Computed values

Within r2SCAN, PdCuZn in P2<sub>1</sub>/m, #11 is found to have a nearest-neighbour bond length d(Pd–Zn) of 2.57 angstrom and a minimum Cu–Cu interatomic distance of 2.58 angstrom.
La<sub>2</sub>Ni<sub>3</sub>PdSi<sub>4</sub> in P-4m2, #115 was studied in r2SCAN, where its mean interband ε″ (800–2500 nm) equals 28.
C12H19BiN2O4S in Pc was studied in r2SCAN+rVV10 shifted to the HSE06 gap, where its direct absorption onset at α = 1 μm⁻¹ equals 5.17 eV, its calculated absorption onset relative to the band gap equals 0.08 eV, its direct absorption onset at α = 10 μm⁻¹ equals 5.31 eV, its α at 589 nm (direct transitions only) equals 0.00 per μm and its theoretical maximum power conversion efficiency of a 0.5 μm thick solar cell from direct absorption equals 0.0 %.
Ra<sub>2</sub>Fe<sub>2</sub>O<sub>5</sub> in P4/mmm, #123 was studied in r2SCAN+U, where its magnitude of the Fe spin magnetic moment with spin-orbit coupling equals 3.73 Bohr magnetons.
Ti<sub>2</sub>PtZn<sub>2</sub> in I4/mmm, #139 was studied in r2SCAN, where its highest spin moment in any atom-centred sphere equals 0.73 Bohr magnetons.
Within HSE06, Rb<sub>3</sub>NiF<sub>7</sub> in P4/mbm, #127 is found to have a calculated band gap E<sub>g</sub> of 2.9 eV.
Within r2SCAN+rVV10, C18H28CoF6O6 in P-1 is found to have a magnetic moment per atom of 0.1 Bohr magnetons per atom.
Within r2SCAN, CuAl2S4 in I-42m is found to have a nearest-neighbour bond length d(Al–S) of 2.26 angstrom and a nearest-neighbour bond length d(Cu–S) of 2.29 angstrom.
Within r2SCAN+U+rVV10, ordered Cs<sub>0.5</sub>Rb<sub>0.5</sub>FeCl<sub>4</sub> in C2/m, #12 is found to have an E<sub>form</sub> of -1.5 eV atom⁻¹.
Within r2SCAN, TaV<sub>3</sub>Ru<sub>6</sub> in P2<sub>1</sub>/m, #11 is found to have a mean Ta Bader volume of 13.5 Å^3, a mean V Bader volume of 8.9 Å^3 and a mean Ru Bader volume of 16.5 Å^3.
LaAg2In3 in C2/m was studied in r2SCAN, where its color coordinate L* equals 83, its CIELAB a* equals 2, its b* value equals 3 and its CIELAB chroma C* equals 4.
BaCuAl in Pnma, #62 was studied in r2SCAN, where its imaginary dielectric function ε<sub>2</sub> (interband only) at 0.5 eV equals 37, its imaginary dielectric function ε<sub>2</sub> (interband only) at 0.75 eV equals 37, its imaginary dielectric function ε<sub>2</sub> (interband only) at 1 eV equals 34, its imaginary dielectric function ε<sub>2</sub> (interband only) at 1.25 eV equals 32, its imaginary dielectric function ε<sub>2</sub> (interband only) at 1.5 eV equals 29 and its imaginary dielectric function ε<sub>2</sub> (interband only) at 2 eV equals 23.
Within r2SCAN, Sr<sub>2</sub>Pd<sub>2</sub>Cu<sub>15</sub> in R-3m, #166 is found to have a R at λ = 450 nm of 54 %, a R at λ = 550 nm of 58 %, a R at λ = 633 nm of 62 % and a R at λ = 650 nm of 63 %.
Within r2SCAN, nickel in R-3m, #166 is found to have a volume per atom of 11 Å^3/atom. Experimentally, Ni (Fm-3m) has a volume of 10.94 Å³/atom (293 K, diffraction).
C<sub>10</sub>H<sub>12</sub>N<sub>4</sub>OS in P-1, #2 was studied in r2SCAN+rVV10 shifted to the HSE06 gap, where its refractive index at 28° from [001] at a wavelength of 589 nm equals 1.57, its refractive index for 589 nm light polarised at an angle of 33° to the a-axis equals 1.89 and its refractive index at 589 nm in a direction 54° from the b axis equals 2.04.
Within r2SCAN, SrRuAs<sub>2</sub> in P4/nmm, #129 is found to have a mean Sr Bader volume of 18.9 Å^3, a mean Ru Bader volume of 18.0 Å^3 and a mean As Bader volume of 26.2 Å^3.
Within r2SCAN+rVV10, CsAuSe<sub>2</sub> in P4/mbm, #127 is found to have a Cs-site V<sub>zz</sub> of 6.22 ×10²¹ V/m², an asymmetry parameter η of the Cs EFG tensor of 0.00, a modulus of the cesium nuclear quadrupole coupling e²Qq/h of 0.516 MHz, a highest Cs NQR frequency of 0.111 MHz, a Se-site V<sub>zz</sub> of -39.3 ×10²¹ V/m² and an asymmetry parameter η of the Se EFG tensor of 0.10.
Within r2SCAN, K2NaCoH6 in Fm-3m is found to have a highest H NQR frequency of 0.056 MHz.
Within r2SCAN, Rb3ReO5 in P3121 is found to have an occupation n_4p per Rb atom of 6.0, a band center ε_4p − E<sub>VBM</sub> of occupied Rb states of -9.25 eV, an occupation n_5d per Re atom of 3.9, a band center ε_5d − E<sub>VBM</sub> of occupied Re states of -4.47 eV, an occupation n_2p per O atom of 4.9 and a band center ε_2p − E<sub>VBM</sub> of occupied O states of -1.92 eV.
Within r2SCAN, NbIr in P2<sub>1</sub>/m, #11 is found to have a C44 of 80.4 GPa, a C55 of 47.2 GPa, a C66 of 111 GPa, a C15 of 30.4 GPa, a C25 of 8.6 GPa and a C35 of 36.4 GPa.
FeCu<sub>2</sub>Al<sub>3</sub> in P4/mmm, #123 was studied in r2SCAN, where its occupation n_3d per Fe atom equals 7.2, its occupied Fe 3d band center relative to the Fermi level equals -1.59 eV, its occupation n_3d per Cu atom equals 9.7, its occupied Cu 3d band center relative to the Fermi level equals -4.22 eV, its occupation n_3p per Al atom equals 2.5 and its occupied Al 3p band center relative to the Fermi level equals -4.41 eV.
Within r2SCAN+U, K3Ca2UO6 in C2/m is found to have a mean K Bader volume of 18.7 Å^3, a mean Ca Bader volume of 12.1 Å^3, a mean U Bader volume of 15.7 Å^3 and a mean O Bader volume of 16.3 Å^3.
K<sub>2</sub>Pa<sub>2</sub>NpSe<sub>6</sub> in C2/m, #12 was studied in r2SCAN+rVV10, where its electron effective mass equals 1.30 mₑ.
Ba<sub>3</sub>Bi<sub>4</sub>O in P2<sub>1</sub>/c, #14 was studied in r2SCAN+rVV10, where its G-modulus equals 11.4 GPa, its elastic modulus (E) equals 30.3 GPa, its lateral contraction ratio ν equals 0.33, its crystallographic density D<sub>x</sub> equals 7.38 g/cc, its B equals 28.3 GPa and its universal elastic anisotropy (A<sub>U</sub>) equals 1.1.
Within r2SCAN, CuInZrS<sub>3</sub> in P2<sub>1</sub>/m, #11 is found to have a C46 of 7.0 GPa.
C<sub>6</sub>H<sub>12</sub>N<sub>5</sub>NaO<sub>5</sub> in P-1, #2 was studied in r2SCAN+rVV10, where its dE_g/dP equals -55.0 meV/GPa, its calculated hydrostatic deformation potential of the gap (dE_g/dlnV) equals 1.01 eV, its calculated direct-gap volume deformation potential a<sub>V</sub> equals 0.69 eV and its B equals 18.4 GPa.
MnAl5 in Pmma was studied in r2SCAN, where its average spin moment per Mn atom including induced moments equals 2.34 Bohr magnetons.
Within HSE06, Na3TlAs2 in Ibam is found to have a calculated E<sub>g</sub> (direct) of 1.60 eV, a calculated band gap with SOC of 1.58 eV and a calculated lowest direct bandgap including spin-orbit interaction of 1.61 eV.
NH<sub>4</sub>BC<sub>4</sub>N<sub>4</sub> in I4<sub>1</sub>/a, #88 was studied in r2SCAN+rVV10, where its mean C Bader volume equals 11.3 Å^3, its mean H Bader volume equals 2.7 Å^3, its mean B Bader volume equals 1.9 Å^3 and its mean N Bader volume equals 20.5 Å^3.
Pt3CuBe2 in P4/mmm was studied in r2SCAN, where its volume per atom equals 12 Å^3/atom.
Sc<sub>3</sub>Ag<sub>4</sub>Zn<sub>4</sub> in Immm, #71 was studied in r2SCAN, where its occupation n_3d per Sc atom equals 2.0, its occupied Sc 3d band center relative to the Fermi level equals -1.64 eV, its occupation n_4d per Ag atom equals 9.8, its occupied Ag 4d band center relative to the Fermi level equals -5.15 eV, its occupation n_3d per Zn atom equals 10 and its occupied Zn 3d band center relative to the Fermi level equals -7.34 eV.
Ba<sub>2</sub>Cr<sub>3</sub>As<sub>2</sub>O<sub>2</sub> in I4/mmm, #139 was studied in r2SCAN, where its DOS at the Fermi level equals 0.40 per eV per atom.